Computed values

zinc blende GeC [F-43m]
functional: GFN1-xTB (tight binding)
remark: without LO-TO splitting
highest-frequency Γ mode without LO–TO splitting: 600 1/cm

Ca2CuO2Br2, 2D sheet, +2.4% biaxial strain in its plane
functional: DFT (LDA)
remark: without LO-TO splitting
highest-frequency Γ mode without LO–TO splitting: 589 1/cm

HfSnO4 [Cmmm], -2.4% uniaxial strain along [100]
functional: PET-OMAD-S (machine-learned potential)
remark: without LO-TO splitting
highest-frequency Γ mode without LO–TO splitting: 775 1/cm

half-Heusler YPtBi, +1% uniaxial strain along [111]
functional: PET-MAD-S 1.6+D3(BJ) (machine-learned potential)
remark: without LO-TO splitting
highest-frequency Γ mode without LO–TO splitting: 162 1/cm

tantalum aluminum carbide (Ta5Al2C3) [R-3m]
functional: SevenNet-l3i5 (machine-learned potential)
remark: without LO-TO splitting
highest-frequency Γ mode without LO–TO splitting: 626 1/cm

zinc blende CdTe
functional: DFT-r2SCAN
remark: without LO-TO splitting
highest-frequency Γ mode without LO–TO splitting: 136 1/cm
experiment: highest zone-centre phonon 141 cm⁻¹ (Raman scattering)

GaBAsP [R3m], +0.75% uniaxial strain along [1-100]
functional: r²SCAN+rVV10
remark: without LO-TO splitting
highest-frequency Γ mode without LO–TO splitting: 718 1/cm

ZrPCl [P3m1], -2.4% biaxial strain in the (0001) plane
functional: PBE+D3(BJ)
remark: without LO-TO splitting
highest-frequency Γ mode without LO–TO splitting: 373 1/cm

cobalt silicide (CoSi2) [P4/mmm]
functional: PET-OMat-S (machine-learned potential)
remark: without LO-TO splitting
highest-frequency Γ mode without LO–TO splitting: 503 1/cm

ordered Si0.5Ge0.5 [P3m1], +0.8% biaxial strain in the (0001) plane
functional: DFT-PBE
remark: without LO-TO splitting
highest-frequency Γ mode without LO–TO splitting: 460 1/cm
experiment: Si0.5Ge0.5 (diamond-type random alloy, Fd-3m): highest zone-centre phonon 490 cm⁻¹ (film, 300 K, Raman scattering)

intermetallic AgIrCo2 [P4/mmm]
functional: DFT-PBEsol
remark: without LO-TO splitting
highest-frequency Γ mode without LO–TO splitting: 243 1/cm

Sn2SSeTe2 [C2/m]
functional: SevenNet-0 (machine-learned potential)
remark: without LO-TO splitting
highest-frequency Γ mode without LO–TO splitting: 226 1/cm